DFT results

Ca4Mn2RuO9 (P1) by r2SCAN+U -> volume 12.2 Å³ per atom
Na2SiO3 (Cmc21) by PBE0 -> volume 12.9 Å³ per atom [experimental value: volume = 12.58 Å³/atom (diffraction)]
VMo2N3 (Pmn21) by DFT (PBE) -> volume 9.6 Å³ per atom
Cs3Cr2Br9 (R3m) by DFT (PBE) -> volume 36.2 Å³ per atom [experimental value: Cs3Cr2Br9 (P63/mmc): volume = 32.60 Å³/atom (diffraction)]
CsCuHfSe3 (Cmcm) by DFT (PBE) -> volume 27.3 Å³ per atom
CsIO2F2 (Pca21) by HSEsol -> volume 20.3 Å³ per atom
EuTi2As2 (I4/mmm) by DFT (PBE) -> volume 20.6 Å³ per atom
SrCrSiS4 (I-4) by r2SCAN+rVV10 -> volume 22.4 Å³ per atom